{"compound": "monoclinic Cd₃HgZnSTe₄", "space_group": "Cm", "method": "DFT-HSE06", "calculated band gap [eV]": 1.1}
{"compound": "rhombohedral PbZn₃Se₃Te", "space_group": "R3m", "method": "DFT-r2SCAN", "density [g/cm³]": 5.747, "mean distance to the nearest neighbour [Å]": 2.553, "lattice constant a [Å]": 4.158, "lattice constant c [Å]": 44.46, "mean distance from the Pb site to its 4 nearest neighbours [Å]": 2.998}
{"compound": "tetragonal Ti₄WZn₃", "space_group": "P4/mmm", "method": "DFT (LDA)", "density of states within about 0.2 eV of the Fermi level [states/eV per atom]": 0.746}
{"compound": "BaSrPdAl", "space_group": "R3m", "method": "DFT-PBEsol", "density of states within about 0.2 eV of the Fermi level [states/eV per atom]": 0.945, "mean Fermi velocity [10⁵ m/s]": 3.206, "shear modulus (Hill average) [GPa]": 4.08, "Young's modulus (Hill average) [GPa]": 11.48, "elastic constant C11 [GPa]": 35.97, "elastic constant C12 [GPa]": 31.41}
{"compound": "rhombohedral Ga₆AlSb₇", "space_group": "R3m", "method": "PET-MAD-S 1.6 (machine-learned potential)", "bulk modulus [GPa]": 49}
{"compound": "monoclinic Pb₂ZrTiO₆", "space_group": "Cm", "method": "DFT-PBEsol", "transverse speed of sound in a polycrystal [km/s]": 2.121, "elastic Debye temperature [K]": 298.0}
{"compound": "Ta3N5", "space_group": "Cmcm", "system": "+0.75% biaxial strain in the (010) plane", "method": "DFT-HSE06", "calculated band gap [eV]": 2.1}
{"compound": "orthorhombic Hf₃TiCN₃", "space_group": "Amm2", "method": "MACE-MPA-0 (machine-learned potential)", "shear modulus (Hill average) [GPa]": 164.6, "Young's modulus (Hill average) [GPa]": 410.1, "Poisson's ratio (Hill average)": 0.246, "longitudinal speed of sound in a polycrystal [km/s]": 6.470, "transverse speed of sound in a polycrystal [km/s]": 3.756, "elastic Debye temperature [K]": 552.4}
{"compound": "tetragonal Zr₂CN", "space_group": "I4₁/amd", "system": "in the Ti₂CN lattice", "method": "DFT-PBEsol", "resistivity at 300 K [μΩ cm]": 6}
{"compound": "monoclinic MoNi₂", "space_group": "C2/c", "method": "DFT-PBEsol", "lattice constant a [Å]": 7.769, "lattice constant b [Å]": 4.383, "lattice constant c [Å]": 4.946, "density [g/cm³]": 9.909, "mean distance to the nearest neighbour [Å]": 2.524, "β of the conventional cell [°]": 121.9}
{"compound": "tetragonal ZrVSn", "space_group": "P4/nmm", "method": "PET-OMAD-S (machine-learned potential)", "formation energy [eV per atom]": -0.3}
{"compound": "rhombohedral Ga₅Al₂SbAs₆", "space_group": "R3m", "method": "DFT-r2SCAN", "remark": "without LO-TO splitting", "highest zone-center phonon frequency [cm⁻¹]": 380}
{"compound": "tetragonal LiTi₂Ir₃", "space_group": "P4/mmm", "method": "DFT-PBEsol", "formation energy [eV per atom]": -0.7}
{"compound": "orthorhombic Ga₂Se₃", "method": "DFT-PBEsol", "shear modulus (Hill average) [GPa]": 20.09, "Young's modulus (Hill average) [GPa]": 50.00, "Poisson's ratio (Hill average)": 0.244, "longitudinal speed of sound in a polycrystal [km/s]": 3.405, "transverse speed of sound in a polycrystal [km/s]": 1.981, "lab value": "Ga2Se3 (F-43m): Young's modulus = 60.5 GPa (Berkovich nanoindentation)"}
{"compound": "monoclinic Ba₃SrSi₂S₈", "space_group": "C2", "method": "DFT-r2SCAN", "mean electron effective mass [electron masses]": 0.95}
{"compound": "hexagonal LaScIn₄", "space_group": "P6/mmm", "method": "SOGGA11", "formation energy [eV per atom]": -0.5}
{"compound": "Cs2Rb2IBr3", "space_group": "Cm", "method": "DFT-PBEsol", "static dielectric constant": 6}
{"compound": "tetragonal Zr₂Ti₂PbP", "space_group": "I4mm", "method": "DFT-r2SCAN", "remark": "without LO-TO splitting", "highest zone-center phonon frequency [cm⁻¹]": 330}
{"compound": "rhombohedral Ga₂AlBP₄", "space_group": "R3m", "system": "biaxial ε_∥ = -2.25%, (112̄0) plane", "method": "AM05", "calculated smallest direct gap [eV]": 0.794}
{"compound": "orthorhombic V₃C", "space_group": "Cmcm", "method": "r2SCAN+D3(BJ)-ATM", "formation energy [eV per atom]": -0.4}
{"compound": "tetragonal Hf₃Cu₂", "space_group": "I4/mmm", "system": "under 4 GPa pressure", "method": "DFT-r2SCAN", "remark": "without LO-TO splitting", "highest zone-center phonon frequency [cm⁻¹]": 191}
{"compound": "orthorhombic Mg₂TeO₅", "space_group": "Cmcm", "method": "SevenNet-0 (machine-learned potential)", "bulk modulus [GPa]": 118}
{"compound": "trigonal InAl₂N₃", "space_group": "P3̄m1", "system": "under 9 GPa pressure", "method": "DFT-r2SCAN", "change in volume [%]": -3.419}
{"compound": "cubic Ti₆ZnSi", "space_group": "Pm3̄", "method": "PET-OMAD-S (machine-learned potential)", "longitudinal speed of sound in a polycrystal [km/s]": 6.196, "transverse speed of sound in a polycrystal [km/s]": 3.405, "elastic Debye temperature [K]": 456.3}
{"compound": "triclinic Mg₂PbSiPAs₃", "space_group": "P1", "method": "DFT-r2SCAN", "volume [Å³ per atom]": 26}
{"compound": "hexagonal LaSeF", "space_group": "P6̄m2", "method": "DFT-HSE06", "calculated smallest direct gap [eV]": 2.197, "lab value": "LaSeF (P4/nmm): band gap = 2.3 eV (powder, diffuse reflectance)"}
{"compound": "rhombohedral BeMg₃TeS₃", "space_group": "R3m", "method": "DFT (LDA)", "calculated smallest direct gap [eV]": 1.798}
{"compound": "K2HOCl", "space_group": "P21/m", "method": "DSH", "calculated band gap [eV]": 8.4}
{"compound": "rhombohedral RbSnSb", "space_group": "R3m", "method": "DFT-HSE06", "calculated smallest direct gap [eV]": 0.736, "hole mass (harmonic mean over directions) [m_e]": 0.264}
{"compound": "delafossite PdCoO2", "space_group": "R-3m", "method": "r2SCAN+rVV10", "volume [Å³ per atom]": 10}
{"compound": "tetragonal TiCoIrSn", "space_group": "I4̄m2", "method": "DFT-PBEsol", "lowest optical phonon at the zone centre (negative if imaginary) [cm⁻¹]": 126.5}
{"compound": "tetragonal MgInAlTe₄", "space_group": "I4̄", "method": "DFT-PBEsol", "remark": "without LO-TO splitting", "highest zone-center phonon frequency [cm⁻¹]": 320}